According to DFT (PBE), the tetragonal LuNi₂B₂C (1 0 0) surface (space group I4/mmm, No. 139) (8.7 Å thick film) has a vacuum work function of 4.27 eV.

According to DFT (PBEsol), a sheet of TiSnSe4 (space group P2/m) (1 layer) has a vacuum work function of 5.76 eV.

According to DFT (PBE), the L11 CuNi (112̄0) surface (7.4 Å thick film) has a vacuum work function of 4.52 eV.

According to DFT (PBE), the (100) surface of TiMoSi2 (space group Pmn21) (4.0 Å film) has a vacuum work function of 4.42 eV.

At the DFT (PBEsol) level, the orthorhombic LiIr₃ (1 0 0) surface (space group Imm2, No. 44) (8.0 Å thick film) shows a vacuum work function of 4.54 eV.

According to DFT-LDA, the orthorhombic PdPt₅Ge₃ (0 1 0) surface (space group Amm2, No. 38) (11.8 Å thick film) has a vacuum work function of 5.43 eV.

According to DFT (PBEsol), a freestanding sheet of ordered Ta₀.₅Nb₀.₅S₂ has a vacuum work function of 5.21 eV.

Measurements on TiSi2 (Fddd) find a work function of 3.95 eV. At the optB88-vdW level, the C49-TiSi₂ (0 0 1) surface (5.3 Å thick film) shows a vacuum work function of 4.66 eV.

At the DFT-LDA level, a film, in (101̄0) orientation, of Fe₂Ni (around 10 Å thick, {211} surface in the parent cubic setting, substitutional Ru on the outermost Fe sites) shows a vacuum work function of 5.12 eV.

According to DFT (r2SCAN), the tetragonal MgSc₂Ga₂ (1 0 0) surface (space group P4/mbm, No. 127) (3.6 Å thick film) has a vacuum work function of 3.39 eV.

At the RPBE level, the (110) surface of TiRhCoAl (space group P4mm) (4.2 Å film) shows a vacuum work function of 4.42 eV.

According to DFT (PBEsol), a freestanding sheet of WMoTe₂Se₂ has a vacuum work function of 4.62 eV.

Experimentally, the (001) surface of Fe (Im-3m) has a work function of 4.67 eV ((001) face). According to DFT (PBE), the bcc Fe (0 0 1) surface (space group Im3̄m, No. 229) (5.7 Å thick film) has a vacuum work function of 3.96 eV.

At the DFT-LDA level, the orthorhombic ordered Mg₀.₅Zn₀.₅O (0 1 0) surface (space group Cmmm, No. 65) (11.6 Å thick film) shows a vacuum work function of 5.25 eV.

According to DFT (r2SCAN), the B1 CdO (1 1 0) surface (5.0 Å thick film) has a vacuum work function of 4.87 eV.

According to DFT (PBEsol), the tetragonal Ni₂B (1 0 1) surface (space group I4/mcm, No. 140) (8.0 Å thick film) has a vacuum work function of 4.96 eV.

Measurements on AlSb (F-43m) find a work function of 4.86 eV ((110) face). According to DFT-LDA, the (110) surface of AlSb (space group Cmcm) (16.7 Å film) has a vacuum work function of 4.83 eV.

As measured, TaSi2 (P6222) has a work function of 4.71 eV (298 K). According to DFT (PBEsol), the tetragonal TaSi₂ (1 0 0) surface (space group I4/mmm, No. 139) (9.8 Å thick film) has a vacuum work function of 4.68 eV.

At the r2SCAN+SOC level, the monoclinic NbWCN (0 1 0) surface (space group Cm, No. 8) (8.7 Å thick film) shows a vacuum work function of 4.29 eV.

At the DFT-LDA level, the rhombohedral LiBiO₃ (112̄0) surface (space group R3̄c, No. 167) (10.9 Å thick film) shows a vacuum work function of 7.50 eV.

At the DFT (PBEsol) level, the (001) surface of MnP-type PdSi (space group Pnma) (9.1 Å film) shows a vacuum work function of 4.74 eV.

According to PW91, the hexagonal ordered W₀.₅Mo₀.₅N (112̄0) surface (space group P6₃/mmc, No. 194) (4.3 Å thick film) has a vacuum work function of 4.01 eV.

In the lab, InSe (R3m) shows a work function of 4.5 eV ((001) face, XPS secondary-electron cutoff). At the DFT (PBE) level, the orthorhombic InSe (0 1 0) surface (space group Pnnm, No. 58) (11.1 Å thick film) shows a vacuum work function of 4.13 eV.

In the lab, CoSi (P213) shows a work function of 4.87 eV (polycrystal). According to DFT (PBE), the B20 CoSi (0 0 1) surface (space group P2₁3, No. 198) (11.1 Å thick film) has a vacuum work function of 4.52 eV.

At the DFT (PBEsol) level, the (11-20) surface of TaGe2Sb (space group R3m) (7.3 Å film) shows a vacuum work function of 4.67 eV.

At the PBE+D3 level, the (11-20) surface of CuBi (space group P63/mmc) (4.3 Å film) (remark: doubtful) shows a vacuum work function of 4.00 eV.

At the DFT (PBE) level, the (112̄0) facet of kotulskite (PdTe) (4.2 Å thick film) shows a vacuum work function of 4.31 eV.

According to DFT (PBE), the trigonal AuCuSn₂ (101̄0) surface (space group P3̄m1, No. 164) (7.5 Å thick film) has a vacuum work function of 4.17 eV.

At the DFT (PBEsol) level, the NiAs-type AuSn (101̄0) surface (15.0 Å thick film) shows a vacuum work function of 4.25 eV.

According to DFT (PBEsol), the (10-10) surface of RhCo (space group R-3m) (6.1 Å film) has a vacuum work function of 4.72 eV.

According to DFT (r2SCAN), the tetragonal Y₂BiO₂ (1 0 1) surface (space group I4/mmm, No. 139) (11.1 Å thick film) has a vacuum work function of 2.17 eV.

According to DFT (r2SCAN), the monoclinic Mo₂CoS₄ (0 0 1) surface (space group C2/m, No. 12) (10.8 Å thick film) has a vacuum work function of 5.25 eV.